Q: What does PET-OMat-S (machine-learned potential) give for FeOF (Pmn2_1, No. 31) (-1.2% biaxial strain in the (001) plane)?
A: The volume is 11.5 Å3/atom.

Q: What does DFT (PBEsol) give for Pb2PNbO6 (Pmm2, No. 25)?
A: The volume is 13.9 Å3/atom.

Q: What does PET-OMAD-S (machine-learned potential) give for Ti2MoNi (Fm-3m, No. 225)?
A: The volume is 14.0 Å3/atom.

Task: estimate the DFT (PBEsol) result for CoSiC (F-43m, No. 216).
Answer: volume 10.1 Å3/atom

Task: estimate the DFT (PBEsol) result for ordered ZrS1.25Se0.75 (Cm, No. 8).
Answer: volume 23.6 Å3/atom

Q: What does revPBE give for YPtBi (F-43m, No. 216) (-4.5% biaxial strain in the (111) plane)?
A: The volume is 24.7 Å3/atom.

Q: What does optB88-vdW give for rock-salt YS (Fm-3m, No. 225)?
A: The volume is 20.9 Å3/atom.
In experiments on it, the volume is 20.65 Å³/atom (diffraction).

Q: What does revPBE give for B2 PdCu (Pm-3m, No. 221)?
A: The volume is 14.1 Å3/atom.
Measurements on it find a volume of 13.34 Å³/atom (diffraction).

Task: estimate the MACE-MPA-0 (machine-learned potential) result for A15 Mo3Ge (Pm-3n).
Answer: volume 15.3 Å3/atom

Task: estimate the GFN1-xTB (tight binding) result for Sn2GeSi (P3m1) (at 3 GPa).
Answer: volume 26.8 Å3/atom

Q: What does r2SCAN meta-GGA give for AlB3N4 (P-4m2, No. 115) (+3% biaxial strain in the (110) plane)?
A: The volume is 7.2 Å3/atom.

Task: estimate the PET-OMat-S (machine-learned potential) result for TiVO4 (I-4m2, No. 119) (+2.4% biaxial strain in the (001) plane).
Answer: volume 11.8 Å3/atom

Task: estimate the rSCAN result for Ta2Nb3VN6 (P3m1, No. 156).
Answer: volume 10.5 Å3/atom

Task: estimate the rev-vdW-DF2 result for ordered Mo0.5W0.5S2 (P-3m1, No. 164).
Answer: volume 18.0 Å3/atom

Task: estimate the PET-OMat-S (machine-learned potential) result for Cd3SeTe2 (C222).
Answer: volume 30.3 Å3/atom

Q: What does r2SCAN meta-GGA give for Fe2P-type BaI2?
A: The volume is 42.7 Å3/atom.
When BaI2 (Pnma) is measured, the volume is 42.18 Å³/atom (diffraction).

Q: What does DFT (PBEsol) give for Ir2P (Fm-3m, No. 225)?
A: The volume is 14.1 Å3/atom.
In the lab, it shows a volume of 14.19 Å³/atom (diffraction).

Q: What does PET-OMat-S (machine-learned potential) give for EuAgBi (P6_3/mmc, No. 194) (+2% biaxial strain in the (0001) plane)?
A: The volume is 29.6 Å3/atom.
Experiment gives unstrained EuAgBi (P63/mmc) a volume of 27.94 Å³/atom (diffraction).

Task: estimate the DFT (PBEsol) result for beta-quartz-type FePO4 (remark: not the ground state).
Answer: volume 16.1 Å3/atom
In experiments on FePO4 (P3121), the volume is 13.94 Å³/atom (diffraction).

Task: estimate the MACE-MPA-0+D3(BJ) (machine-learned potential) result for ordered HfS1.8Se0.2 (P3m1, No. 156).
Answer: volume 21.8 Å3/atom

Task: estimate the optB88-vdW result for WSeTe (Pm, No. 6) (+1% biaxial strain in the (001) plane).
Answer: volume 24.9 Å3/atom

Task: estimate the DFT (PBE) result for ordered Mg0.25Zn0.75O (Cm, No. 8) (+1.5% biaxial strain in the (001) plane).
Answer: volume 12.5 Å3/atom

Task: estimate the PW91 result for Fe3Ge (Pm-3m, No. 221).
Answer: volume 12.1 Å3/atom
Measurements on Fe3Ge (P63/mmc) find a volume of 12.21 Å³/atom (diffraction).

Q: What does SCAN give for CdTe (+0.5% uniaxial strain along [001])?
A: The volume is 34.5 Å3/atom.
As measured, unstrained CdTe (F-43m) has a volume of 34.01 Å³/atom (diffraction).